{"formula": "ZrTiN₂O (0 1 0) surface", "sg": "Cc", "case": "slab thickness = 5.4 Å", "xc": "DFT-PBEsol", "ionisation energy [eV]": 5.86}
{"formula": "LiO₄Br", "case": "Cl_Br in a sheet, site fraction 1/4", "xc": "DFT-PBEsol", "ionisation energy [eV]": 8.18}
{"formula": "boron monophosphide", "sg": "P6₃/mmc", "case": "nanosheet, 3L", "xc": "MS2", "ionisation energy [eV]": 5.25}
{"formula": "WMoN₂ (112̄0) surface", "sg": "P3m1", "case": "slab thickness = 5.9 Å", "xc": "DFT-PBE", "ionisation energy [eV]": 4.14}
{"formula": "InGa2As3", "sg": "Cmc21", "case": "(010) surface, 3.5 Å film", "xc": "DFT-PBEsol", "ionisation energy [eV]": 5.21}
{"formula": "titanium(IV) oxide (0 0 1) surface", "sg": "Pnma", "case": "slab thickness = 18.0 Å", "xc": "DFT-HSE06", "ionisation energy [eV]": 7.59, "expt.": "TiO2 (P42/mnm): ionisation energy = 7.36 eV (single crystal, (001) face, photoelectron spectroscopy)"}
{"formula": "chalcopyrite silver selenogallate (1 1 0) surface", "sg": "I4̄2d", "case": "slab thickness = 6.3 Å", "xc": "PBE0@PBE", "ionisation energy [eV]": 6.81}
{"formula": "GeSi₃ (0 1 0) surface", "sg": "P2₁/m", "case": "slab thickness 7.8 Å, H-passivated", "xc": "TPSS", "ionisation energy [eV]": 4.92}